crystal, space group, case, method, remark, highest-frequency Γ mode without LO–TO splitting [cm-1], measured
sphalerite (ZnS), -, -, PET-OMat-S (machine-learned potential), without LO-TO splitting, 260, "highest zone-centre phonon 278 cm⁻¹ (at 16 K, by Raman scattering)"
D022 TiAl₃, -, -, PBEsol, without LO-TO splitting, 349, -
hcp Ag, P63/mmc, -, PBE, without LO-TO splitting, 157, -
Zr₃CN₂, "P3̄m1, #164", -, PET-OMAD-S (machine-learned potential), without LO-TO splitting, 594, -
InAlMgO₄, "R3m, #160", -, SevenNet-l3i5 (machine-learned potential), without LO-TO splitting, 671, -
ZrPd₃Si₃Ge, "Pm, #6", -, PET-MAD-S 1.6 (machine-learned potential), without LO-TO splitting, 343, -
Cd5Zn3S7Se, R3m, -, Stillinger-Weber (force field), without LO-TO splitting, 444, -
Nb2Mo3Co3, Amm2, -, PET-OMat-S (machine-learned potential), without LO-TO splitting, 268, -
AlBN₂, "P3m1, #156", -3% biaxial strain in the (0001) plane, PBE, without LO-TO splitting, 1148, -
B1 NaI, -, "-4.5% uniaxial strain along [111], other dimensions held", PBE+D3, without LO-TO splitting, 141, "NaI (Fm-3m): highest zone-centre phonon 115 cm⁻¹ (film, far-infrared transmission)"
B2 CaTl, -, +2.25% shear strain between [001] and [110], PET-OMat-S (machine-learned potential), without LO-TO splitting, 125, -
CdCuO₂, "P4̄m2, #115", -, PBEsol, without LO-TO splitting, 565, -
zincblende AlP, -, -, GFN1-xTB (tight binding), without LO-TO splitting, 369, zone-centre TO phonon 13.2 THz
PbCdSe₂, "R3m, #160", -, SevenNet-l3i5 (machine-learned potential), without LO-TO splitting, 160, -
MgAl₃, "Cmmm, #65", -3% biaxial strain in the (001) plane, PBEsol, without LO-TO splitting, 363, -
GaAl4P5, Imm2, -, PBEsol, without LO-TO splitting, 447, -